Simulation summary

At the r2SCAN+D3(BJ) level, C7H3ClN2O2 [P-1, triclinic] (+2.25% (001) biaxial strain) shows a volume of 12.6 Å³/atom. In the lab, unstrained C7H3ClN2O2 (P-1) shows a volume of 12.91 Å³/atom (294 K, diffraction).
At the r2SCAN meta-GGA level, Be2Zn3SSe4 [I-4m2, tetragonal] shows a volume of 19.8 Å³/atom.
At the r2SCAN meta-GGA level, intermetallic PdPt4 [C2/m, monoclinic] (pressure: 4 GPa) shows a volume of 15.0 Å³/atom.
At the DFT (PBEsol) level, Cu6Si2O7 [P2/c, monoclinic] shows a volume of 11.2 Å³/atom.
According to DFT (PBEsol), Cd2SnGeAs4 [Fmm2, orthorhombic] has a volume of 26.4 Å³/atom.
At the r2SCAN+D3(BJ) level, Hf4SnS7Se3 [P3m1, trigonal] shows a volume of 23.3 Å³/atom.
At the HSE06 hybrid DFT level, rock-salt zinc monoxide [Fm-3m, cubic] (under uniaxial strain of +0.75% in the [001] direction) shows a volume of 9.8 Å³/atom. Experimentally, unstrained ZnO (P63mc) has a volume of 11.80 Å³/atom (diffraction).
At the r2SCAN meta-GGA level, the indium aluminum tungsten oxide InAlWO6 [P-31c, trigonal] (-2.4% (11-20) biaxial strain) shows a volume of 10.7 Å³/atom.
According to r2SCAN+rVV10, WMo3S2Te6 [Imm2, orthorhombic] has a volume of 24.1 Å³/atom.
According to SCAN, GeTiO3 [P4mm, tetragonal] has a volume of 12.5 Å³/atom.
At the rev-vdW-DF2 level, Hf2VS2Se4 [Cm, monoclinic] (+1% (001) biaxial strain) shows a volume of 22.5 Å³/atom.
At the r2SCAN meta-GGA level, intermetallic Ta8Nb3 [C2/m, monoclinic] (pressure: 3 GPa) shows a volume of 17.8 Å³/atom.
At the r2SCAN+D3(BJ) level, triiodoborane [P63/m, hexagonal] (remark: doubtful: two programs disagree under rev-vdW-DF2) shows a volume of 39.0 Å³/atom. Experimentally, it has a volume of 38.96 Å³/atom (diffraction).
At the r2SCAN+D3(BJ) level, the hafnium titanium telluride HfTi2Te6 [P-31m, trigonal] (ordering with P-31m symmetry, 33% of pairs unlike) shows a volume of 28.1 Å³/atom.
At the r2SCAN meta-GGA level, Hf2Zr2CN3 [P3m1, trigonal] (-1.5% (0001) biaxial strain) shows a volume of 11.8 Å³/atom.
At the SevenNet-l3i5 (machine-learned potential) level, PbPdSe2O6 [C2/c] shows a volume of 16.7 Å³/atom.
According to SevenNet-l3i5 (machine-learned potential), yttrium monocarbide [F-43m, cubic] has a volume of 20.4 Å³/atom.
At the PET-MAD-S 1.6 (machine-learned potential) level, Sc6Co3AsP2 [C2] (at 2.5 GPa) shows a volume of 16.4 Å³/atom.
According to r2SCAN meta-GGA, the potassium manganese sulfide K2MnS2 [Ibam, orthorhombic] (under uniaxial strain of -0.75% in the [100] direction) has a volume of 27.2 Å³/atom. In experiments on unstrained K2MnS2 (Ibam), the volume is 27.06 Å³/atom (diffraction).
At the PET-OMat-S (machine-learned potential) level, the hafnium tantalum silicide Hf2Ta3Si4 [P21/c, monoclinic] shows a volume of 16.5 Å³/atom.
According to r2SCAN meta-GGA, VTaGe [I4/mmm] has a volume of 16.2 Å³/atom.
According to BEEF-vdW, RbMnP [P4/nmm] (remark: doubtful: this method may have relaxed the cell to another structure than the given one) has a volume of 30.8 Å³/atom.
According to HSE06 hybrid DFT, intermetallic AuPt5 [C2/m, monoclinic] (pressure: 16 GPa) has a volume of 14.7 Å³/atom.
According to MACE-MPA-0 (machine-learned potential), PdSe2 [Pa-3] (+1% uniaxial strain along [010]) has a volume of 20.5 Å³/atom. As measured, unstrained PdSe2 (Pbca) has a volume of 21.20 Å³/atom (diffraction).